Computed values

Q: What does HSE06@PBE give for Ta₃NbN₄O₄ [Cm, No. 8]?
A: The calculated band gap is 3.34 eV.

Q: What does DFT-HSE06 give for a 2D sheet of copper iodide (CuI) [P3m1, No. 156] (3-layer)?
A: The calculated band gap is 3.08 eV.
Measurements on bulk CuI (sphalerite, F-43m) find a band gap of 3.06 eV (298 K).

Q: What does DFT (LDA) give for β-GaSe?
A: The calculated band gap is 0.58 eV.
Experiment gives it a band gap of 2.0 eV.

Q: What does HSE06@PBE give for a 2D sheet of WMoS₂Te₂ [Cm, No. 8] (2-layer)?
A: The calculated band gap is 0.51 eV.

Q: What does HSE06@PBE give for a 2D sheet of SnPtS₂Se₂ [P2/m, No. 10] (1-layer-thick film)?
A: The calculated band gap is 2.02 eV.

Task: estimate the DFT-PBE result for zirconium tungsten carbide (ZrWC) [P3m1, No. 156].
Answer: calculated band gap 0.00 eV

Q: What does B3LYP+D4 give for KBi₄O₆I [P6/mmm, No. 191]?
A: The calculated band gap is 3.52 eV.

Task: estimate the DFT-PBEsol result for gallium indium oxide (GaInO₃) [R-3, No. 148].
Answer: calculated band gap 1.67 eV
As measured, GaInO3 (β-Ga2O3 type, C2/m) has a band gap of 3.3 eV (approximate).

Q: What does LAK give for the (001) face of scandium aluminum nitride (Sc₂AlN₃) [Immm, No. 71] (9.2 Å thick film)?
A: The calculated band gap is 1.22 eV.

Q: What does HSE06@PBE give for magnesium oxide (MgO) [Fm-3m, No. 225]?
A: The calculated band gap is 6.18 eV.
In the lab, it shows a band gap of 7.8 eV (direct).

Q: What does HSE06@PBE give for potassium tantalum oxide (K₃TaO₈) [I-42m, No. 121]?
A: The calculated band gap is 5.59 eV.

Task: estimate the DFT-r2SCAN result for the Al₂CS(11-20) surface [R3m, No. 160] (5.2 Å thick film).
Answer: calculated band gap 0.31 eV

Q: What does PBE+D3(BJ) give for In₂SeS [Cm, No. 8]?
A: The calculated band gap is 0.56 eV.

Q: What does PBE0@PBE give for Zn4TeSe3 [P-43m]?
A: The calculated band gap is 2.63 eV.

Q: What does WC give for a sheet of WMoTe4 [Pmma] (1 layer)?
A: The calculated band gap is 1.11 eV.

Q: What does HSE06@PBE give for Ge₂Si₃ [C2/m, No. 12]?
A: The calculated band gap is 1.01 eV.

Q: What does DFT-PBE give for a (10-10)-oriented film of AuCuSn₂ intermetallic (about 8 Å thick, with indium in place of the outermost tin)?
A: The calculated band gap is 0.00 eV.

Task: estimate the DFT-r2SCAN result for the zincblende MgSe(110) surface (12.6 Å thick film).
Answer: calculated band gap 3.37 eV
Measurements on bulk MgSe (zincblende, F-43m) find a band gap of 4.0 eV.

Q: What does DFT-HSE06 give for a sheet of W4TeS7 (remark: doubtful: the step to a band edge, which was taken from another method's bands, may not hold here)?
A: The calculated band gap is 0.45 eV.

Task: estimate the HSE06@PBE result for indium gallium nitride (InGaN₂) [P3m1, No. 156].
Answer: calculated band gap 1.33 eV
In the lab, In0.5Ga0.5N (alloy, wurtzite, P63mc) shows a band gap of 1.75 eV (film, 295 K, optical absorption).

Task: estimate the DFT-PBEsol result for a 2D sheet of ScSbSTe₂ [R3m, No. 160] (2-layer).
Answer: calculated band gap 0.00 eV

Q: What does DFT-HSE06 give for a (11-20)-oriented film of As (thickness ≈ 10 Å)?
A: The calculated band gap is 0.00 eV.

Task: estimate the DFT (LDA) result for a 2D sheet of lead selenide (PbSe) [Cmcm, No. 63] (3-layer).
Answer: calculated band gap 0.88 eV
As measured, bulk PbSe (Fm-3m) has a band gap of 0.28 eV (300 K, direct).

Task: estimate the HSEsol result for the (110) face of indium telluride (InTe) [C2/m, No. 12] (8.3 Å thick film).
Answer: calculated band gap 0.87 eV
When bulk InTe (tetragonal TlSe-type, I4/mcm) is measured, the band gap is 0.4 eV (77 K, scanning tunnelling spectroscopy).